DFT results

Formula; Symmetry; Case; experiment; Functional; Remark; Result
PbSe; -; 2D form, in-plane uniaxial ε = +0.5%, ⊥ shortest lattice translation; -; revPBE; doubtful; orientationally averaged effective hole mass (harmonic average) 0.124 mₑ
Be2RuPt; P4/mmm, no. 123; at 8 gigapascals; -; PW91; without LO-TO splitting; highest-frequency Γ mode without LO–TO splitting 501 cm^-1
Sr2TiNbO6; P4/mmm; -1% biaxial strain in the (001) plane; -; DFT-PBE; -; "a-axis lattice constant 3.967 Å; cell parameter along the c axis 8.053 Å; density 5.398 g/cm3; mean NN distance 2.139 Å; d_min(Nb–first shell) 1.984 Å; maximum distance from Nb to its first-shell neighbors 2.021 Å"
SnGeSe2; -; 2D form; -; DFT-HSE06; -; computed electronic band gap 1.51 eV
Al2NAs; Pmn21; +1% uniaxial strain along [100]; -; PET-MAD-S 1.6 (machine-learned potential); -; volume per atom 15.5 Å3/atom
Al7N2P3As2; Cm, no. 8; -; -; DFT (LDA); doubtful; electron band mass 0.30 mₑ
Hf2ZrC2N; P3m1; -; -; PET-MAD-S 1.6 (machine-learned potential); -; volume per atom 12.4 Å3/atom
Y2Sc2InN5; R3m, no. 160; -; -; DFT-PBEsol; -; electron band mass 0.34 mₑ
CdHgSTe; P4/mmm, no. 123; at 1.5 gigapascals; -; RPBE; -; volume per atom 24.9 Å3/atom
Li2TaOsS6; R3; -; -; DFT-PBEsol; doubtful: the k-mesh, or the interpolation on it, may be too coarse; density of states at the Fermi energy 0.740 states/eV per atom
WFe2B3; Cmcm, no. 63; -; -; SevenNet-l3i5 (machine-learned potential); -; "modulus of rigidity (Hill average) 86.57 GPa; Young's modulus E in the Hill approximation 232.7 GPa; relative energy E_rel (reference: Amm2 ordering) 0.813 meV/atom"
ZnSe; P4/nmm; +3% biaxial strain in the (001) plane; unstrained ZnSe (zincblende, F-43m): band gap 2.7 eV (298 K); GW (G0W0@LDA); -; computed electronic band gap 1.86 eV
InN; -; -; band gap 0.7 eV (wurtzite, 298 K, approximate); DFT-HSE06; -; computed min. direct gap 0.506 eV
L12 Fe3Pd; Pm-3m; -; volume 13.91 Å³/atom (diffraction); DFT-PBE; -; volume per atom 13.0 Å3/atom
SiGe9; Imm2, no. 44; -; -; RPBE; -; computed electronic band gap 0.45 eV
Ga2O2Se; I4/mmm, no. 139; -; -; DFT-PBE; -; "density 5.967 g/cm3; mean NN distance 2.234 Å; a-axis lattice constant 3.577 Å; cell parameter along the c axis 10.89 Å; mean distance between the gallium site and the 4 closest atoms 2.018 Å"
Co2Si; P63/mmc, no. 194; at 10 gigapascals; -; LDA+SOC; -; DOS near EF (about ±0.2 eV) 0.895 states/eV per atom
NbW2Si6; C2/m, no. 12; -; -; DFT-r2SCAN; -; computed electronic band gap 0.00 eV
wolframite-type ScTaO4; P2/c, no. 13; -; -; DFT-PBEsol; -; "a-axis lattice constant 4.797 Å; b 5.670 Å; cell parameter along the c axis 5.093 Å; density 6.951 g/cm3; mean NN distance 1.951 Å; β (conventional cell) 91.41 °"
Cs2Li3FeO4; Ibam, no. 72; -; -; DFT-r2SCAN; -; net spin moment 0.50 Bohr magnetons per atom
SnNiPF; P4/mmm, no. 123; at 12 gigapascals; -; DFT-PBEsol; -; "DOS near EF (about ±0.2 eV) 0.849 states/eV per atom; mean magnitude of the group velocity on the Fermi surface 2.680 10⁵ m/s; spin polarization around the Fermi energy -74.72 %; maximum local spin moment 0.596 μ_B"
SiGe3O8; Immm, no. 71; at 6 gigapascals; -; DFT-PBEsol; -; electron band mass 0.30 mₑ
high-temperature clinoenstatite (MgSiO3); C2/c, no. 15; (001) in-plane biaxial strain of -1.5%; unstrained MgSiO3 (Pbca): volume 10.42 Å³/atom (diffraction); DFT-r2SCAN; -; volume per atom 10.5 Å3/atom
MnPtSb; F-43m, no. 216; -; saturation moment per atom 1.3 μB (C1b, approximate value); DFT-r2SCAN; -; net spin moment 1.39 Bohr magnetons per atom
cubic CaRuO3; Pm-3m; -; -; DFT-PBE; -; "DOS near EF (about ±0.2 eV) 0.498 states/eV per atom; spin polarization around the Fermi energy 2.68 %; maximum local spin moment 1.149 μ_B"
β-Si3N4; -; applied [11-20]–[1-100] shear of +1.5%; -; GFN1-xTB (tight binding); -; "orientationally averaged effective hole mass (harmonic average) 1.702 mₑ; energy difference ΔE with respect to the unstrained lattice 0.639 meV/atom; shear stress component 1.203 GPa"
WReS2Se2; P3m1; -; -; PET-OMat-S (machine-learned potential); doubtful: it includes the strain energy of another functional's geometry; E_form -0.41 eV atom⁻¹
Mn2Pd; P-3m1, no. 164; -; -; SCAN; doubtful; "DOS near EF (about ±0.2 eV) 1.090 states/eV per atom; mean magnitude of the group velocity on the Fermi surface 3.269 10⁵ m/s"
GaScAl2O6; Pmma, no. 51; Pmma atomic arrangement with 67% mixed pairs; -; DFT-PBEsol; doubtful; orientationally averaged effective hole mass (harmonic average) 1.359 mₑ
HgS; P63mc, no. 186; -; HgS (F-43m): volume 25.05 Å³/atom (diffraction); rVV10; -; volume per atom 27.3 Å3/atom
Fe4SbAs; P4mm, no. 99; (110) in-plane biaxial strain of -3.6%; -; DFT-PBEsol; -; "DOS near EF (about ±0.2 eV) 0.902 states/eV per atom; spin polarization around the Fermi energy -34.66 %; maximum local spin moment 2.332 μ_B; mean in-plane stress σ∥ (positive = tensile) -9.309 GPa"
ScMnCo; Imma; -; -; DFT-PBEsol; not the ground state; net spin moment 0.39 Bohr magnetons per atom